Simulation summary

bct indium by GGA-PBEsol -> mean density of states in a window of roughly ±0.2 eV centred on E_F 0.447 states/eV per atom, average Fermi velocity 15.11 10⁵ m/s
BaCaHfO6Sn (I-4, tetragonal) by HSE06+D3(BJ) -> theoretical energy gap 5.79 eV
GeIr2Pt2Si3 (Pm, monoclinic), As_Si (site 2 of 3), 8.33% As by r²SCAN -> unit-cell edge length a 5.487 angstrom, lattice parameter b 3.620 angstrom, c-axis length 6.086 angstrom, average of the 8 shortest interatomic distances from the doping site 2.632 angstrom, change in average atomic volume 0.730 %
Al12NbTiW2 (Fmmm, orthorhombic) by GGA-PBEsol -> unit-cell edge length a 7.599 angstrom, lattice parameter b 7.610 angstrom, c-axis length 16.78 angstrom
MoSe4W (P-6m2, hexagonal), vanadium-for-W substitution, 1 in 4 by PET-OMat-S (machine-learned potential) (remark: doubtful: it includes the strain energy of another functional's geometry) -> substitutional energy -0.59 eV
hexagonal lanthanum oxide (P-3m1, trigonal), Ba_La, 1 in 12 by GGA-PBE -> theoretical widest band gap in the vicinity of the Fermi level 3.914 eV, theoretical energy gap between occupied and unoccupied states 0.000 eV; vs measured: undoped La2O3 (P-3m1): band gap 6.0 eV
AgBiP2Se6 (R-3, rhombohedral), isolated sheet, 4 layers by PBE+D3(BJ) -> conduction band minimum below the vacuum level 4.14 eV
HfZrNbN3 (Fmm2) by revPBE -> mean density of states in a window of roughly ±0.4 eV centred on E_F 0.390 states/eV per atom
As2Br2PtTa (Pm, monoclinic) by PBE+D3(BJ) -> mean density of states in a window of roughly ±0.2 eV centred on E_F 0.376 states/eV per atom
Hf2S5SeZr, isolated sheet by GGA-PBEsol -> mixing enthalpy ΔH_mix with respect to Hf2ZrS6 and Hf2ZrSe6 in the same 2D structure -1.091 meV atom⁻¹
L12 LaPd3 (Pm-3m), neutral Pd interstitial, 32-atom cell, Pd-rich by WC (remark: doubtful: it includes the strain energy of another functional's geometry) -> defect formation energy -0.83 eV
As3Ga5InP3 (Cm, monoclinic) by HSE06@PBE -> theoretical energy gap 1.47 eV
Ge3Si(10-10) slab (P6_3mc, hexagonal), 13.7 Å film, hydrogen-capped by DFT-LDA -> conduction band minimum below the vacuum level 3.79 eV
high quartz (silica) by revPBE (remark: doubtful: it includes the strain energy of another functional's geometry) -> formation energy from the elements -2.45 eV atom⁻¹; vs measured: SiO2 (alpha quartz, P3121): formation enthalpy -910.94 kJ/mol
Fe3Pt, (111) film, about 11 Å thick, with Ru for the outermost Fe by GGA-PBEsol -> magnetization M 1.06 μB/atom
Ge5Si6Sn (P3m1, trigonal) by PET-OMat-S (machine-learned potential) -> bulk modulus K 68 GPa
SiSn (F-43m) by PET-OMAD-S (machine-learned potential) -> volume 26.9 Å³/atom
NaYS2 (R-3m), Cd substituting for Na, 25% Cd by PBE0 -> theoretical widest band gap in the vicinity of the Fermi level 2.725 eV, theoretical energy gap between occupied and unoccupied states 0.000 eV; vs measured: NaYS2 (R-3m): band gap 4.01 eV (doped, band edge in photoluminescence excitation)
titanium orthosilicate (I4_1md, tetragonal) by GGA-PBE (remark: doubtful: it includes the strain energy of another functional's geometry) -> excess enthalpy over a mechanical mixture of P42/mnm TiO2 and P42/mnm SiO2 74.52 meV atom⁻¹
wurtzite gallium antimonide(11-20) slab (P6_3mc, hexagonal), 12.8 Å film by PBE+D3 -> E_vac − E_VBM 4.51 eV; vs measured: GaSb (F-43m): ionisation energy 4.8 eV (photoemission threshold)
CoNiSi4 (R-3m, rhombohedral), neutral Vac_Si (4-fold site), 24-atom cell, from the pure elements by GGA-PBE (remark: doubtful: it includes the strain energy of another functional's geometry) -> defect formation energy 1.80 eV
SnGe2N4 (Cc), Fe substituting for Ge (site 2 of 2), 25% Fe by GGA-PBE -> total spin magnetic moment of the cell 4 μB, largest local spin magnetic moment μ_spin 3.129 μB
Bi3Fe4SbV4 (P-43m, cubic) by r²SCAN -> transverse elastic wave velocity in the polycrystal 2.039 km/s, Debye temperature (elastic) 268.1 K
magnesium fluoride(001) slab (Pa-3, cubic), 7.4 Å film by GGA-PBE (remark: doubtful: it includes the strain energy of another functional's geometry) -> E_surf 0.74 J/m2
AlAs6Ga5 (R3, rhombohedral), neutral As_Ga (site 1 of 3), 24-atom cell, from the pure elements by r2SCAN+rVV10 (remark: doubtful: it includes the strain energy of another functional's geometry) -> defect formation energy 2.27 eV
AlInO3(010) slab (Cc, monoclinic), 9.1 Å film by HSE -> theoretical energy gap 3.68 eV
Li16N8Nb2O (R-3, rhombohedral), neutral Vac_Li (next to 6 Li, 3 N and 1 O), 27-atom cell, from the pure elements by GGA-PBEsol (remark: doubtful: it includes the strain energy of another functional's geometry) -> defect formation energy 2.72 eV
HfZr4 (P-6m2, hexagonal), neutral Vac_Hf, 40-atom cell, Hf-rich by WC (remark: doubtful: it includes the strain energy of another functional's geometry) -> defect formation energy 2.73 eV
LiOH (P4/nmm), sheet, 1 layer by PBEsol+D3(BJ) -> conduction band minimum below the vacuum level 1.09 eV
AlGaIn3P5 (Imm2, orthorhombic) by r²SCAN -> theoretical widest band gap in the vicinity of the Fermi level 1.563 eV, theoretical energy gap between occupied and unoccupied states 1.563 eV
Hf2ZrSe6 (P-31m), sheet, 2 layers by DFT-LDA -> E_vac − E_VBM 5.66 eV
As3PTe4Th4 (I-42m, tetragonal) by SevenNet-l3i5 (machine-learned potential) -> Debye temperature (elastic) 182.0 K